{"compound": "monoclinic La2CuSi2", "space_group": "C2/m, no. 12", "method": "vdW-DF-cx", "remark": "doubtful: it includes the strain energy of another functional's geometry", "energy of formation [eV per atom]": -0.65}
{"compound": "Ga5Al3As8", "space_group": "Cm", "system": "at 2 GPa", "method": "DFT (LDA)", "volume [Å³ per atom]": 21.7}
{"compound": "tetragonal CoAu5", "space_group": "P4/mmm, no. 123", "system": "biaxially strained by +0.75% in the (001) plane", "method": "r2SCAN+rVV10", "net moment [μB per atom]": 0.34}
{"compound": "cubic ordered K0.75Na0.25NbO3", "space_group": "Im-3m, no. 229", "system": "-3.6% (111) biaxial strain, out-of-plane dimension fixed", "method": "hybrid DFT (HSE06)", "calculated smallest direct gap [eV]": 3.024}
{"compound": "trigonal BaPb2Te3", "space_group": "P-3m1, no. 164", "method": "hybrid DFT (HSE06)", "volume [Å³ per atom]": 37.5}
{"compound": "tetragonal ordered Hf0.5Ti0.5Zr2Sn2", "space_group": "P4/m, no. 83", "system": "lattice fixed to that of HfTiZr4Ga4", "method": "DFT (PBEsol)", "density of states within about 0.2 eV of the Fermi level [states/eV per atom]": 0.829}
{"compound": "orthorhombic Cs2Au2HfSe4", "space_group": "C222, no. 21", "method": "DFT (PBEsol)", "lowest optical phonon at the zone centre (negative if imaginary) [cm⁻¹]": 27.42}
{"compound": "tetragonal Dy2CuGa", "space_group": "P4/mmm, no. 123", "system": "ε_[001] = -0.75%, uniaxial", "method": "DFT (PBEsol)", "remark": "not the ground state", "mean transverse strain [%]": 0.281}
{"compound": "hexagonal Ta2CoAl3", "space_group": "P63/mmc, no. 194", "method": "DFT (LDA)", "remark": "doubtful: it includes the strain energy of another functional's geometry", "energy of formation [eV per atom]": -0.42}
{"compound": "AlInBi4Se8", "space_group": "P2/m", "method": "hybrid DFT (HSE06)", "calculated band gap [eV]": 0.00}
{"compound": "monoclinic C6H3F3", "space_group": "C2/c, no. 15", "system": "at 3 GPa", "method": "HSE06+D3", "lattice constant a [Å]": 7.626, "lattice constant b [Å]": 10.55, "lattice constant c [Å]": 6.466, "density [g/cm³]": 1.959, "mean distance to the nearest neighbour [Å]": 1.208, "shortest distance from H to its first shell of neighbours [Å]": 1.075, "measured": "C6H3F3 (C2/c): a = 7.424, b = 11.59, c = 7.047 Å (single crystal, 233 K, single-crystal X-ray diffraction, on the paper's own axes)"}
{"compound": "rhombohedral Al2B3N3P2", "space_group": "R3m, no. 160", "method": "LAK", "density of states within about 0.2 eV of the Fermi level [states/eV per atom]": 0.119}
{"compound": "tetragonal YHf4Ni5", "space_group": "P4/mmm, no. 123", "method": "DFT (PBEsol)", "refractive index at 193 nm": 1.383}
{"compound": "hexagonal W2TiTe6", "space_group": "P-6m2, no. 187", "method": "DFT (PBEsol)", "density of states within about 0.2 eV of the Fermi level [states/eV per atom]": 0.257}
{"compound": "triclinic C8H16N2O8S2", "space_group": "P-1, no. 2", "system": "at 2 GPa", "method": "DD-RSH-CAM", "calculated smallest direct gap [eV]": 6.683}
{"compound": "Nb2Re2S5Te3", "space_group": "P3m1", "system": "+2% biaxial strain in the (0001) plane, other dimensions held", "method": "HSE06+D3(BJ)", "calculated band gap [eV]": 0.00}